First-principles data

Task: estimate the r²SCAN result for HfSnO4 (I41md).
Answer: cell length a 6.779 Å and c-axis length 6.429 Å

Q: What does GGA-PBE give for carbon-site boron (site 2 of 2) in 4H-silicon carbide (substituted fraction x = 1/16)?
A: The cell length a is 3.102 Å, the c-axis length is 10.21 Å, the mean dopant–neighbour distance over the 4 closest atoms is 1.954 Å and the relative change in mean atomic volume is 1.371 %.

Q: What does GGA-PBE give for Hg2MgSeTe2 (I-4m2)?
A: The cell length a is 4.598 Å, the c-axis length is 19.25 Å, the mass density is 6.199 g/cm^3, the mean nearest-neighbour (NN) spacing is 2.777 Å and the shortest interatomic distance is 2.747 Å.

Task: estimate the GGA-PBEsol result for GeO$_{8}$Zr$_{3}$ (I$\bar{4}$2m).
Answer: cell length a 4.994 Å, c-axis length 10.41 Å, mass density 6.068 g/cm^3, mean nearest-neighbour (NN) spacing 1.948 Å and average distance from Zr to its 4 nearest neighbors 2.081 Å
As measured, it has a = 5.005, c = 10.452 Å (diffraction).

Q: What does GGA-PBE give for Ge$_{6}$PbSi$_{4}$Sn (Pm)?
A: The cell length a is 5.848 Å, the unit cell dimension b is 4.122 Å and the c-axis length is 12.35 Å.

Task: estimate the PBE+D3(BJ) result for selenium-site sulfur (next to 3 W) in tantalum tungsten selenide (TaWSe$_{4}$) (P$\bar{6}$m2) (substituted fraction x = 1/16).
Answer: cell length a 3.344 Å, c-axis length 12.67 Å, mean dopant–neighbour distance over the 3 closest atoms 2.423 Å and relative change in mean atomic volume -0.713 %

Q: What does GGA-PBEsol give for Cd$_{5}$S$_{3}$SeTe (Cm)?
A: The cell length a is 7.347 Å, the unit cell dimension b is 4.242 Å and the c-axis length is 17.57 Å.

Task: estimate the GGA-PBE result for ordered Al$_{0.5}$In$_{1.5}$O$_{3}$ (R3).
Answer: cell length a 5.392 Å, c-axis length 14.26 Å, mass density 6.485 g/cm^3, mean nearest-neighbour (NN) spacing 2.017 Å and average distance from In to its 6 nearest neighbors 2.219 Å

Task: estimate the GGA-PBEsol result for tantalum niobium nitride (Ta$_{2}$NbN$_{3}$) (Pmm2).
Answer: cell length a 2.894 Å, unit cell dimension b 8.988 Å and c-axis length 5.190 Å

Q: What does GGA-PBEsol give for lanthanum yttrium scandium oxide (La$_{2}$YScO$_{6}$) (Amm2)?
A: The cell length a is 3.752 Å, the unit cell dimension b is 9.263 Å and the c-axis length is 8.475 Å.

Task: estimate the GGA-PBEsol result for indium-site cadmium (site 1 of 2) in indium gallium phosphide (In$_{2}$GaP$_{3}$) (P3m1) (+0.5% (0001) biaxial strain ({111} of the parent cubic lattice), 1 out of 8 replaced).
Answer: cell length a 4.073 Å, c-axis length 9.934 Å, mean dopant–neighbour distance over the 4 closest atoms 2.520 Å and relative change in mean atomic volume 0.195 %

Task: estimate the GGA-PBEsol result for CHf$_{2}$N$_{3}$Zr$_{2}$ (P$\bar{6}$m2).
Answer: cell length a 3.193 Å and c-axis length 11.20 Å

Q: What does GGA-PBE give for Cd$_{3}$Mg$_{3}$S$_{3}$SeTe$_{2}$ (P31m)?
A: The cell length a is 7.499 Å, the c-axis length is 7.016 Å, the mass density is 4.084 g/cm^3, the mean nearest-neighbour (NN) spacing is 2.557 Å and the shortest interatomic distance is 2.458 Å.

Task: estimate the GGA-PBEsol result for ordered MgS$_{0.8}$Te$_{0.2}$ (R$\bar{3}$m).
Answer: cell length a 3.767 Å, c-axis length 46.23 Å, mass density 3.308 g/cm^3, mean nearest-neighbour (NN) spacing 2.645 Å and shortest interatomic distance 2.620 Å

Q: What does GGA-PBEsol give for NaTaO$_{3}$ (sodium tantalate) (R3c)?
A: The cell length a is 5.492 Å, the c-axis length is 13.61 Å, the mass density is 7.058 g/cm^3, the mean nearest-neighbour (NN) spacing is 2.039 Å and the shortest interatomic distance is 1.948 Å.
As measured, NaTaO3 (perovskite type, Pnma) has a density of 7.119 g/cm³ (X-ray cell volume).

Task: estimate the PBE+D3(BJ) result for selenium-site phosphorus in ZrSe$_{2}$ (zirconium diselenide) (P$\bar{3}$m1) (+0.75% biaxial strain in the (0001) plane, 1/18 doping).
Answer: cell length a 3.768 Å, c-axis length 5.962 Å, mean dopant–neighbour distance over the 3 closest atoms 2.546 Å and relative change in mean atomic volume -1.010 %

Task: estimate the GGA-PBE result for InAl4Sb5 (Cm).
Answer: cell length a 7.730 Å, unit cell dimension b 4.463 Å and c-axis length 18.40 Å

Q: What does GGA-PBEsol give for antimony-site silicon in FeSb (iron monoantimonide) (Cmcm) (substituted fraction x = 1/16)?
A: The cell length a is 3.937 Å, the unit cell dimension b is 6.757 Å, the c-axis length is 4.977 Å, the mean dopant–neighbour distance over the 6 closest atoms is 2.451 Å and the relative change in mean atomic volume is -1.503 %.

Task: estimate the GGA-PBE result for oxygen-site nitrogen in zircon-type ZrSiO$_{4}$ (substituted fraction x = 1/24).
Answer: cell length a 6.690 Å, c-axis length 6.045 Å, average distance from the dopant site to its nearest neighbor 1.719 Å and relative change in mean atomic volume 0.644 %

Task: estimate the GGA-PBEsol result for calcium-site hafnium in CaN$_{2}$ (calcium diazenide) (I4/mmm) (substituted fraction x = 1/8).
Answer: cell length a 3.543 Å, c-axis length 5.843 Å, mean dopant–neighbour distance over the 10 closest atoms 2.396 Å and relative change in mean atomic volume -1.597 %

Task: estimate the GGA-PBEsol result for HfWTi2O8 (Cmm2).
Answer: cell length a 6.595 Å, unit cell dimension b 6.705 Å and c-axis length 6.043 Å

Q: What does GGA-PBEsol give for ScAl3O6 (P-3m1)?
A: The cell length a is 3.116 Å and the c-axis length is 11.58 Å.

Task: estimate the GGA-PBE result for a 2D sheet of YCl (yttrium monochloride).
Answer: cell length a 3.740 Å, mean nearest-neighbour (NN) spacing 2.781 Å, geometric thickness (center to center of the outermost atoms) 6.350 Å and average distance from Cl to its 3 nearest neighbors 2.781 Å

Task: estimate the r2SCAN+D3(BJ) result for H$_{5}$As$_{3}$O$_{10}$ (triarsenic acid) (P$\bar{1}$).
Answer: cell length a 4.681 Å, unit cell dimension b 5.650 Å and c-axis length 7.122 Å
Experiment gives it a = 7.27, b = 5.7, c = 4.67 Å (on the paper's own axes).

Task: estimate the GGA-PBE result for silver-site mercury in silver copper oxide (AgCu$_{3}$O$_{2}$) (R$\bar{3}$m) (substituted fraction x = 1/4) (remark: doubtful).
Answer: cell length a 5.720 Å and c-axis length 9.622 Å

Q: What does GGA-PBEsol give for indium-site silicon (site 1 of 2) in indium gallium aluminum phosphide (In$_{2}$GaAl$_{2}$P$_{5}$) (R3m) (substituted fraction x = 1/8)?
A: The cell length a is 3.967 Å, the c-axis length is 48.24 Å, the mean dopant–neighbour distance over the 4 closest atoms is 2.286 Å and the relative change in mean atomic volume is -1.682 %.

Q: What does GGA-PBEsol give for Ni2Cu3Al5 (Cm)?
A: The cell length a is 11.80 Å, the unit cell dimension b is 3.994 Å, the c-axis length is 6.653 Å, the mass density is 5.596 g/cm^3, the mean nearest-neighbour (NN) spacing is 2.425 Å and the conventional unit cell angle β is 123.0 deg.

Q: What does GGA-PBEsol give for cadmium-site silver in D019 Mg$_{0.25}$Cd$_{0.75}$ (substituted fraction x = 1/18)?
A: The cell length a is 6.193 Å, the c-axis length is 4.874 Å, the mean dopant–neighbour distance over the 12 closest atoms is 3.023 Å and the relative change in mean atomic volume is -1.647 %.

Task: estimate the GGA-PBEsol result for sulfur-site phosphorus in strontium copper sulfide (SrCu$_{2}$S$_{2}$) (I4/mmm) (substituted fraction x = 1/10).
Answer: cell length a 3.762 Å, c-axis length 12.18 Å, mean dopant–neighbour distance over the 4 closest atoms 2.298 Å and relative change in mean atomic volume 0.537 %

Task: estimate the GGA-PBE result for Y2O2Se (I4/mmm).
Answer: cell length a 3.838 Å, c-axis length 12.14 Å, mass density 5.362 g/cm^3, mean nearest-neighbour (NN) spacing 2.443 Å and average distance from Se to its 22 nearest neighbors 3.589 Å

Task: estimate the GGA-PBE result for magnesium-site silver (site 3 of 3) in ordered Mg$_{0.5}$Zn$_{0.5}$O (P3m1) (16.7% Ag-doped).
Answer: cell length a 3.300 Å, c-axis length 16.00 Å, mean dopant–neighbour distance over the 4 closest atoms 2.214 Å and relative change in mean atomic volume 2.372 %

Task: estimate the GGA-PBEsol result for tungsten-site manganese in intermetallic WRe (Cmmm) (12.5% Mn-doped).
Answer: cell length a 3.093 Å, unit cell dimension b 4.409 Å, c-axis length 4.388 Å, mean dopant–neighbour distance over the 8 closest atoms 2.668 Å and relative change in mean atomic volume -1.456 %